Computed values

* PdBa$_{2}$S (R$\bar{3}$m): M05 theoretical energy band gap 1.67 eV
* lithium barium orthosilicate (Li$_{2}$BaSiO$_{4}$) (I$\bar{4}$2m): HSE theoretical energy band gap 6.42 eV
* CdZnSn$_{2}$Te$_{4}$ (P3m1): rev-vdW-DF2 (remark: doubtful: the gap is so narrow that the bands may be crossed or inverted) theoretical energy band gap 0.06 eV
* GdSbSO2 (Cm): GGA-PBEsol theoretical energy band gap 1.59 eV
* La$_{3}$GdO (P4/mmm): HSE theoretical energy band gap 0.00 eV
* Ti$_{2}$TaC (Cmmm): sX-LDA theoretical energy band gap 0.00 eV
* GaBr2I (C2/m), at 4 GPa: HSE06+D3(BJ) theoretical energy band gap 3.75 eV
* Cu$_{3}$AuPd (C2/c): HSE12 theoretical energy band gap 0.00 eV
* tetragonal pentatungsten trisilicide, +1.6% equibiaxial strain in (110), other strain components zero: r²SCAN theoretical energy band gap 0.00 eV [observed: unstrained W5Si3 (I4/mcm): band gap = 0 eV (a metal, no gap)]
* cadmium metaborate (CdB$_{2}$O$_{4}$) (I4/m), uniaxial strain ε = -3.6% along [001]: evGW@r2SCAN theoretical energy band gap 5.57 eV
* C$_{5}$FeSe$_{5}$ (C2/c), +2% equibiaxial strain in (100), other strain components zero: DD-RSH-CAM theoretical energy band gap 2.78 eV
* iron(III) antimonate (FeSbO$_{4}$) (I4$_{1}$md): optB88-vdW (remark: doubtful: the gap is so narrow that the bands may be crossed or inverted) theoretical energy band gap 0.07 eV
* Al4Co5 (I4/mmm), on the lattice of Fe4Co5: r²SCAN theoretical energy band gap 0.00 eV
* Y$_{3}$O$_{2}$ (R$\bar{3}$m): r²SCAN theoretical energy band gap 0.00 eV
* Sn$_{3}$Bi$_{2}$Sb$_{6}$ (R3m): SCAN theoretical energy band gap 0.00 eV
* Cu2AgAsSeS3 (Cm): HSE theoretical energy band gap 0.83 eV